S on the P site in TlAlPAs [Pmm2] (1 out of 8) was studied in PBE, where its a-axis lattice constant equals 4.124 Å, its cell length b equals 4.204 Å, its c-axis lattice parameter equals 6.006 Å, its average nearest-neighbor distance at the 4-coordinate dopant site equals 2.636 Å and its relative change in mean atomic volume equals 1.023 %.

Measurements on CaSn (Cmcm) find a = 4.81, b = 11.54, c = 4.35 Å (base-centered orthorhombic Cmcm, single crystal, single-crystal X-ray diffraction, on the paper's own axes). Within PBE, CaSn [Cmcm] is found to have an a-axis lattice constant of 4.818 Å, a cell length b of 11.62 Å, a c-axis lattice parameter of 4.397 Å, a D_calc of 4.286 g/cm^3, a nearest-neighbor distance averaged over all atoms of 3.111 Å and a min. internuclear distance of 2.960 Å.

Within PBE, Zn on the Si site in SrSi2-type barium disilicide (1 out of 16) is found to have an a-axis lattice constant of 6.779 Å, an average nearest-neighbor distance at the 3-coordinate dopant site of 2.502 Å and a relative change in mean atomic volume of 0.411 %.

Within PBEsol, Si on the N site in Cu3NF3 [Pm-3m] (1 out of 4) is found to have an a-axis lattice constant of 4.230 Å, an average nearest-neighbor distance at the 6-coordinate dopant site of 2.301 Å and a relative change in mean atomic volume of 6.088 %.

In the lab, MgGeO3 (ilmenite, R-3) shows a density of 4.97 g/cm³. magnesium metagermanate (MgGeO3) [C2/m] was studied in PBEsol, where its a-axis lattice constant equals 12.68 Å, its cell length b equals 3.046 Å, its c-axis lattice parameter equals 5.820 Å, its D_calc equals 4.375 g/cm^3, its nearest-neighbor distance averaged over all atoms equals 1.817 Å and its interaxial angle β in the conventional cell equals 101.8 degrees.

Within LDA, ordered W0.5Mo0.5N [P3m1] is found to have an a-axis lattice constant of 2.818 Å, a c-axis lattice parameter of 11.32 Å, a D_calc of 13.13 g/cm^3, a nearest-neighbor distance averaged over all atoms of 2.133 Å and a min. internuclear distance of 2.108 Å.

Within PBE, P on the N site in rock-salt hafnium nitride [Fm-3m] (1 out of 16) is found to have an a-axis lattice constant of 4.593 Å, an average nearest-neighbor distance at the 6-coordinate dopant site of 2.429 Å and a relative change in mean atomic volume of 3.386 %.

ordered AlP0.8As0.2 [I-4] was studied in PBE, where its a-axis lattice constant equals 8.773 Å, its c-axis lattice parameter equals 5.549 Å, its D_calc equals 2.595 g/cm^3, its nearest-neighbor distance averaged over all atoms equals 2.393 Å and its mean interatomic distance between phosphorus and its 4 nearest neighbouring atoms equals 2.388 Å.